## AgCu2Al (#156), pressure: 2.5 GPa
GGA-PBEsol results
mean atomic volume: 13.3 Å³ per atom

## VF2 (P42/mnm), +0.5% biaxial strain in the (001) plane
GGA-PBE results
mean atomic volume: 12.8 Å³ per atom
measured: unstrained VF2 (P42/mnm): volume = 12.44 Å³/atom (diffraction)